Within DFT-PBE, WTiO4 in Cmmm is found to have a cell volume per atom of 11.1 Å³/atom.
Within MACE-MPA-0 (machine-learned potential), Ag3Al in Pmmn is found to have a cell volume per atom of 17.1 Å³/atom.
eta2-AlCu in C2/m (+4.5% uniaxial strain along [001]) was studied in DFT (LDA), where its cell volume per atom equals 13.6 Å³/atom. Measurements on unstrained AlCu (C2/m) find a volume of 14.03 Å³/atom (diffraction).
Within PET-MAD-S 1.6 (machine-learned potential), ordered Zn0.5Cd0.5In2Se4 in C2 is found to have a cell volume per atom of 28.4 Å³/atom.
Within PET-OMat-S (machine-learned potential), Fe2PtCo in Pmmm is found to have a cell volume per atom of 12.7 Å³/atom.
Within PET-OMAD-S+D3(BJ) (machine-learned potential), SiS2 in P21/c is found to have a cell volume per atom of 20.9 Å³/atom. As measured, SiS2 (I-42d) has a volume of 21.34 Å³/atom (diffraction).
CuSn2 in I4/mmm was studied in RPBE, where its cell volume per atom equals 23.0 Å³/atom.
Within DFT-PBEsol, VNiAg in Imm2 is found to have a cell volume per atom of 13.2 Å³/atom.
fcc Ir in Fm-3m was studied in revTPSS, where its cell volume per atom equals 14.1 Å³/atom. When it is measured, the volume is 14.15 Å³/atom (diffraction).
Within DFT-PBEsol, CdCu4S5 in R3m is found to have a cell volume per atom of 18.2 Å³/atom.
Within MACE-MPA-0 (machine-learned potential), LaGe2TaO6 in C2/m is found to have a cell volume per atom of 15.1 Å³/atom.
ordered Cs0.25Rb0.75Au in P4/mmm (P4/mmm site ordering, fraction of unlike pairs = 33%) was studied in DFT-r2SCAN, where its cell volume per atom equals 35.7 Å³/atom.
Cu2MnSiTe4 in I-42m (under 4 GPa) was studied in DFT-PBEsol, where its cell volume per atom equals 24.7 Å³/atom.
B3P2Sb in Imm2 was studied in PBE+D3(BJ), where its cell volume per atom equals 13.3 Å³/atom.
InAgO in Cmme was studied in DFT-PBEsol, where its cell volume per atom equals 17.9 Å³/atom.
Within PBE+D3(BJ), nevskite (BiSe) in P-3m1 (-1% biaxial strain in the (0001) plane) is found to have a cell volume per atom of 28.9 Å³/atom. In the lab, unstrained BiSe (Fm-3m) shows a volume of 26.87 Å³/atom (diffraction).
Ga3AlN4 in Cm was studied in PET-OMAD-S (machine-learned potential), where its cell volume per atom equals 11.2 Å³/atom.
Within DFT-PBE, DySmFe17 in R3m is found to have a cell volume per atom of 13.6 Å³/atom.
MgSiN2 in P3m1 was studied in PET-MAD-S 1.6 (machine-learned potential), where its cell volume per atom equals 10.8 Å³/atom.
TiMo in Cmmm was studied in WC, where its cell volume per atom equals 15.5 Å³/atom.
Within DFT-PBEsol, ordered Ta0.5Nb1.5CN in I4/mmm ((001) plane strained biaxially by -1%) is found to have a cell volume per atom of 10.6 Å³/atom.
HfNb3O8 in Cmmm was studied in MACE-MPA-0 (machine-learned potential), where its cell volume per atom equals 12.4 Å³/atom.
Within PBE+D3(BJ), ordered WReSe3.5Te0.5 in Pm (uniaxial strain ∥ [100]: +1.5%) is found to have a cell volume per atom of 20.5 Å³/atom.
ordered Ge0.75Si0.25 in P63mc was studied in PET-OMat-S (machine-learned potential), where its cell volume per atom equals 22.9 Å³/atom.